First-principles data

DFT-HSE06 gives Na<sub>2</sub>SrV<sub>4</sub>O<sub>12</sub> (space group P4/nbm) a theoretical band-gap energy of 4.75 eV. DFT-r2SCAN gives LaAgPb<sub>2</sub> (space group P4/mmm) a net magnetization of 0.00 μB per atom. r2SCAN+rVV10 gives trigonal ThLi2I6 (space group No. 163) an enthalpy of formation of -1.37 eV per atom. DFT-HSE06 gives Sc2AlSiSe4 (space group P-3m1) a theoretical minimum direct band gap of 1.91 eV, a theoretical energy gap including spin-orbit interaction of 1.38 eV, a mass density of 3.50 g/cc and an E<sub>hull</sub> (compound itself excluded from the hull) of 151 meV per atom. DFT-r2SCAN predicts that AgMoO<sub>3</sub> (space group F-43m) has a maximum on-site magnetic moment of 0.30 Bohr magnetons, a μ<sub>0M</sub> of 0.08 T, an abs(P(E<sub>F</sub>)) of 100 % and a lowest energy among non-FM spin configurations, referenced to FM of 25.5 meV per magnetic atom. DFT-r2SCAN predicts that CuVMo<sub>3</sub>S<sub>8</sub> (space group Pnnm) has a volume of 17.9 Å³ per atom. DFT-r2SCAN gives rhombohedral CdSrO2 (space group No. 166) an enthalpy of formation of -2.10 eV per atom. r2SCAN+rVV10 gives Sn<sub>4</sub>O<sub>5</sub>F<sub>6</sub> (space group C2/m) a net magnetization of 0.00 μB per atom. r2SCAN+rVV10 predicts that W<sub>5</sub>N<sub>6</sub>(10-12) (space group P6<sub>3</sub>/mcm) has a work function of 4.08 eV. r2SCAN+rVV10 gives CaBi<sub>2</sub>S<sub>4</sub> (space group R-3m) a mass density of 5.48 g/cc and a cohesive energy of 3.78 eV per atom. DFT-PBEsol gives Zn<sub>8</sub>Ta<sub>7</sub>O<sub>24</sub>(NSO<sub>3</sub>) (space group Pm) a mass density of 6.52 g/cc and an E<sub>hull</sub> (compound itself excluded from the hull) of 124 meV per atom. DFT-r2SCAN predicts that a neutral oxygen vacancy in orthorhombic CaNbO<sub>3</sub> has a total magnetic moment difference (cell with one vacancy minus perfect cell) of 2.16 Bohr magnetons. DFT-r2SCAN gives hydrogen at an interstitial site in Sr<sub>3</sub>Ca<sub>3</sub>RhPd<sub>2</sub> (space group Pnma) a binding energy of a single interstitial H atom of 0.74 eV, a volume change on inserting one H atom of 4.4 Å3 and a net spin moment change of the simulation cell after inserting one hydrogen atom of 0.00 Bohr magnetons. In experiments on HfN (Fm-3m), the bulk modulus is 260 GPa. DFT-r2SCAN gives rock-salt HfN (space group Fm-3m) a bulk elastic modulus of 284 GPa. DFT-HSE06 gives Cs<sub>2</sub>CuAlCl<sub>5</sub>F (space group P2<sub>1</sub>/m) a theoretical band-gap energy of 4.88 eV. DFT-r2SCAN predicts that TiNb3Re2B4 (space group Amm2) has a net magnetization of 0.00 μB per atom. DFT-HSE06 gives MgNiTi<sub>4</sub>O<sub>10</sub> (space group Pmma) a maximum on-site magnetic moment of 1.70 Bohr magnetons, a μ<sub>0M</sub> of 0.00 T and a lowest energy among non-FM spin configurations, referenced to FM of -2 meV per magnetic atom. DFT-r2SCAN predicts that Ca2Pt(OH)2S2 (space group C2/m) has a mass density of 4.59 g/cc, an E<sub>hull</sub> (compound itself excluded from the hull) of 58 meV per atom and a cohesive energy of 4.63 eV per atom. DFT-r2SCAN predicts that Fe<sub>2</sub>Al (space group P-3m1) has an enthalpy of formation of -0.14 eV per atom. r2SCAN, against HSE06's band edges gives a phosphorus atom occupying a sulfur lattice site in Cd<sub>3</sub>Ga<sub>2</sub>S<sub>6</sub> (space group Fdd2) a donor depth below E<sub>c</sub> of 1.57 eV, an acceptor ionization energy of 1.59 eV, a deepest defect energy level (above the VBM or below the CBM, whichever is closer) of 0.99 eV, an acceptor-related emission peak energy of 1.02 eV and a classical energy barrier to non-radiative capture at the defect of 0.46 eV. r2SCAN+rVV10 gives LaTeF(10-10) (space group P6<sub>3</sub>/mmc) a surface energy per unit area of 0.65 J/m^2. DFT-r2SCAN predicts that Sc<sub>2</sub>HfTiIr<sub>4</sub> (space group Immm) has a mass density of 13.77 g/cc, a cohesive energy of 6.97 eV per atom and a N(E<sub>F</sub>) of 0.45 per eV per atom. As measured, RhSbSe (P213) has a density of 8.56 g/cm³ (pyrite type, 298 K, ordered, X-ray density). r2SCAN+rVV10 predicts that RhSbSe (space group P2<sub>1</sub>3) has a mass density of 8.46 g/cc, an E<sub>hull</sub> (compound itself excluded from the hull) of -133 meV per atom and a cohesive energy of 4.42 eV per atom. In the lab, Cu2V2O7 (P-1) shows a bulk modulus of 67 GPa (give or take 8, at room temperature, by x-ray diffraction under pressure, on a single crystal). r2SCAN+U predicts that Cu2V2O7 (space group P-1) has a bulk elastic modulus of 82 GPa. DFT-r2SCAN predicts that LiMgCuAl (space group Cm) has a mass density of 3.22 g/cc, an E<sub>hull</sub> (compound itself excluded from the hull) of 58 meV per atom, a cohesive energy of 2.84 eV per atom and a N(E<sub>F</sub>) of 0.28 per eV per atom. DFT-r2SCAN predicts that NaBiO3 (space group R-3c) has a net magnetization of 0.00 μB per atom. DFT-HSE06 predicts that CoCuAl2 (space group P4/mmm) has a theoretical band-gap energy of 0.00 eV. DFT-r2SCAN gives NiAs-type MoN (space group P6<sub>3</sub>/mmc) a net magnetization of 0.00 μB per atom. DFT-r2SCAN gives Hf<sub>4</sub>ZrN<sub>4</sub>(310) (space group I4/m) a surface energy per unit area of 1.69 J/m^2. the study of adsorption in HSE06+D4 (starting from r2SCAN's structures) gives the (11-20) surface of ZnAl4 (space group R-3m) an energy of adsorption of oxygen from D4-corrected HSE06 of -1.55 eV. evGW0 predicts that CdIn<sub>2</sub>SnP<sub>4</sub> (space group I-4) has a theoretical band-gap energy of 1.24 eV. r2SCAN+rVV10 gives LiSr<sub>2</sub>SbTe (space group P6<sub>3</sub>/mmc) a bulk elastic modulus of 37 GPa.